Computed values

formula  symmetry  system  theory  remark  average volume per atom [Å^3/atom]  lab value
Ag2 Au1 Nb1  I4/mmm, no. 139  -  DFT-HSE06  -  17.2  -
Mn2N  P63/mmc  +3.6% biaxial strain in the (0001) plane  DFT-PBEsol  -  8.9  -
C5 Mo1 Si4  P3m1, no. 156  -  OFR2  -  10.9  -
Al1 O1 Sr3  Pm3̄m, no. 221  -  DFT (LDA)  -  25.6  -
Mg1 Rh5  R32, no. 155  (0001) in-plane biaxial strain of -2.4%  PET-OMat-S (machine-learned potential)  -  14.0  -
CuTlI4  I-4  -  DFT-PBEsol  -  37.9  -
Al1 Mo1 Pt1 W1  F4̄3m, no. 216  -  MACE-MPA-0 (machine-learned potential)  -  14.9  -
iron disilicide  P4/mmm, no. 123  +2% [001] uniaxial strain  DFT-HSE06  -  12.2  unstrained FeSi2 (P4/mmm): volume = 12.47 Å³/atom (diffraction)
ordered Cs₀.₅Rb₀.₅I  P4/mmm, no. 123  -  DFT (LDA)  -  40.8  -
Ga2 S1 Se1 Te1  Cc, no. 9  -  WC  -  28.4  -
V4I3Br5  Cm  -  MACE-MPA-0+D3(BJ) (machine-learned potential)  not the ground state  28.7  -
Al1 As1 Se1 Zn1  R3m, no. 160  -  DFT-HSE06  -  23.0  -
RhCu2Ga  P4/mmm  -  r²SCAN-L  -  12.9  -
O4 W2 Zn1  Fd3̄m, no. 227  (111) in-plane biaxial strain of -2.25%  HISS  -  10.8  -
Co3 Si1  P6₃/mmc, no. 194  -1.2% [0001] uniaxial strain  MS-B86bl  -  10.1  -
CuSn2  I4/mcm  -  MS1  -  20.3  -
I1 Mg1 S1 Sb1 Se1  C2/m, no. 12  -  DFT-r2SCAN  -  26.9  -
B4 In1 N5  Imm2, no. 44  under 4.5 GPa  GFN1-xTB (tight binding)  doubtful: it relaxed to a cell whose proportions differ from the given one's by over 8%  7.6  -
Al1 Au1 S1 Se1  P1̄, no. 2  -  DFT-r2SCAN  -  20.5  -
As2 Mg2 Sr1  C2/m, no. 12  -  PET-OMAD-S (machine-learned potential)  -  24.5  -
Ag1 Cd1 Cu1 S2 Se2 Sn1  P1, no. 1  -  HISS  -  24.4  -
Cu4 In1 La1  F4̄3m, no. 216  (001) in-plane biaxial strain of -1%  DFT-r2SCAN  -  16.5  -
C1 Nb1 Ta1  Fmmm, no. 69  -  DFT-HSE06  -  12.8  -
Ca1 In2 Sb1  C2/m, no. 12  -  DFT-r2SCAN  -  27.0  -
stannite copper cadmium tin sulphide  -  -1.2% [001] uniaxial strain  PET-OMAD-S (machine-learned potential)  -  20.6  -
Al3 In4 P2 Sb5  R3m, no. 160  -  MACE-MPA-0 (machine-learned potential)  -  30.4  -
cadmium metaborate  Cccm, no. 66  +1.6% [100] uniaxial strain  DFT-PBEsol  -  9.5  -
Cs2TlGaSe6  Cm  -  HISS  -  35.1  -
carborundum  Imm2, no. 44  under 2 GPa  DFT-PBEsol  -  11.1  SiC (51-layer polytype, R3m) at ambient pressure: volume = 10.34 Å³/atom (diffraction)
Ag1 Au2 Ga2 Sc1  P3̄m1, no. 164  -  DFT-PBEsol  -  17.2  -
Al2 Ba1 Bi2 O7  R32, no. 155  (0001) in-plane biaxial strain of +1.5%  DFT-PBEsol  -  17.9  -
ordered Mg₀.₄Zn₀.₆S  Imm2, no. 44  -  DFT-PBEsol  -  20.5  -